First-principles data

We ran DFT (PBEsol) on a strontium atom occupying a vanadium lattice site (Sr_V) in Cu3Au-type Pt3V (1 out of 8) and found that its DOS within ~0.4 eV of E_F is 0.951 states/eV per atom, its spin polarisation in the vicinity of the Fermi level is 58.52 % and its maximum site-projected spin moment is 1.400 μ_B.

We ran PBEsol+DMFT on a (100) slab of Pd8Ta [I4/mmm] (4.1 Å thick film) and found that its maximum PM-phase persistent d-shell moment is 0.038 μ_B, its largest unscreened (instantaneous) d-shell local moment is 0.731 μ_B and its quasiparticle mass enhancement factor m*/m_b is 1.034.

When a (010) slab of Al3Zn [C2/m] (7.0 Å thick film) is calculated with DFT (PBEsol), the work function Φ is 4.11 eV.

When As3Ga8PSb4 [R-3m] is calculated with DFT (PBEsol), the calculated band gap is 0.00 eV.

When a (001) slab of barium chromate(VI) [Cmcm] (15.9 Å thick film) is calculated with HSE06 hybrid DFT, the VBM depth below vacuum is 7.91 eV.

We ran r2SCAN meta-GGA on a sulfur atom occupying a phosphorus lattice site (S_P) (site 1 of 2) in Ir2LaO2P2Y [P4mm] (1 out of 8) and found that its substitution energy E_sub is 0.81 eV.

We ran HSEsol on a (001) slab of Cl4HgK2 [C2/m] (6.9 Å thick film) and found that its calculated band gap is 4.38 eV.

We ran PET-MAD-S 1.6 (machine-learned potential) on the (101) surface of Sr4Ca3 [I4/mmm] (9.1 Å film) and found that its E_surf is 0.47 J/m^2.

When the (10-10) surface of Ta10Ge7 [P-31m] (13.4 Å film) is calculated with r²SCAN+rVV10+SOC, the DOS within ~0.2 eV of E_F is 0.513 states/eV per atom.

When MoNi2 [P6/mmm] is calculated with PET-OMat-S (machine-learned potential), the volume per atom is 12.3 Å³/atom.

When a (100) slab of GeTiV [Pnma] (13.2 Å thick film) is calculated with r2SCAN meta-GGA (remark: doubtful: the cells may be in different spin or electronic states, so their differences needn't come from the stated change), the work function Φ is 3.21 eV.

When the (100) surface of NaMg2InSe4 [I-42m] (6.2 Å film) is calculated with HISS, the conduction band minimum below the vacuum level is 3.72 eV.

We ran HSE06 hybrid DFT on a neutral vanadium vacancy (Vac_V) in Ge3V2Zr3 [P63/mcm] (cell size N_atoms = 32) and found that its DOS within ~0.4 eV of E_F is 0.425 states/eV per atom.

When AgCrTe2 [R-3m] is calculated with r²SCAN+SOC, the net spin moment is 0.75 μB per atom.

We ran r2SCAN meta-GGA on a neutral rubidium self-interstitial (Rb_i) in AgF6RbSi [P312] (relative to the pure elements, supercell of 27 atoms) and found that its energy of formation is -0.70 eV.

Experimentally, bulk BaCu2Se2 (Pnma) has a band gap of 1.63 eV (diffuse reflectance). We ran HSE06 hybrid DFT on a (11-20) slab of BaCu2Se2 [P-3m1] (10.4 Å thick film) and found that its calculated direct gap E_g,dir is 1.813 eV.

We ran TM on HfPdRhSn [F-43m] and found that its DOS within ~0.4 eV of E_F is 0.578 states/eV per atom.

When BCGa2V4 [Pm] is calculated with SevenNet-l3i5 (machine-learned potential), the E_mix (ref. V2GaC and V2GaB, both R3m) is 0.630 meV per atom.

We ran r2SCAN meta-GGA on a neutral germanium vacancy (V_Ge) (site 1 of 3) in Ge6Ni6Y [P-31m] (cell size N_atoms = 39) and found that its DOS within ~0.4 eV of E_F is 0.566 states/eV per atom.

We ran r2SCAN meta-GGA on a (11-20) slab of As2CoO6 [P-31m] (9.6 Å thick film) (remark: not the ground state) and found that its VBM depth below vacuum is 6.74 eV.

We ran r2SCAN meta-GGA on a (100) slab of Ca2CuPd2 [Fdd2] (9.6 Å thick film) and found that its mean distance to the closest neighbouring atom is 2.668 Å, its vertical distance between the film's topmost and bottommost nuclei is 8.771 Å and its shortest interatomic distance is 2.465 Å.

We ran r2SCAN meta-GGA on a (100) slab of PbTe2 [I4/mcm] (3.4 Å thick film) and found that its DOS within ~0.2 eV of E_F is 0.771 states/eV per atom.

We ran r2SCAN meta-GGA on a (110) slab of CsCl-type CdLu (10.2 Å thick film) and found that its calculated band gap is 0.00 eV.

When a (100) slab of GeSc5Te5 [C2/m] (12.1 Å thick film) is calculated with SG4, the DOS within ~0.2 eV of E_F is 0.400 states/eV per atom.

In the lab, RbAuCl4 (C2/c) shows an optical gap of 2.37 eV (layered ABX4 type, monoclinic, powder absorption spectroscopy). We ran HSE06 hybrid DFT on rubidium tetrachloroaurate(III) [C2/c] and found that its calculated maximum bandgap in the neighbourhood of the Fermi energy is 3.232 eV and its calculated ε(lowest unoccupied) − ε(highest occupied) is 3.232 eV.

When an iron atom occupying an iridium lattice site (Fe_Ir) (next to 6 Sn and 3 U) in IrSnU [P-62m] (16.7% Fe doping) is calculated with DFT (PBEsol), the DOS within ~0.4 eV of E_F is 1.879 states/eV per atom, the spin polarisation in the vicinity of the Fermi level is 74.44 %, the net spin magnetic moment per cell is 11.53 μ_B and the maximum site-projected spin moment is 1.778 μ_B.

We ran r2SCAN meta-GGA on an atomically thin sheet of O3PdTe [P21/m] (2 monolayers) and found that its m_e* is 1.41 mₑ.

We ran DFT (PBEsol) on C2Nb2Ti [C2/c] and found that its formation enthalpy is -0.69 eV/atom.

We ran HSE06 hybrid DFT on a (0001) slab of Co3La3Sb [P63/m] (4.2 Å thick film) (remark: doubtful) and found that its conduction band minimum below the vacuum level is 2.55 eV.

When the (110) surface of Hf2NbAg [P4/mmm] (9.5 Å film) is calculated with DFT (PBEsol), the E_surf is 1.95 J/m^2.

When a cobalt atom occupying a zinc lattice site (Co_Zn) (12-fold site) in Hf3NZn3 [Fd-3m] (1 out of 12) is calculated with MACE-MPA-0 (machine-learned potential), the substitution energy E_sub is -0.13 eV.

We ran DFT-LDA on MgAu8Ga2 [P-1] and found that its DOS within ~0.4 eV of E_F is 0.263 states/eV per atom.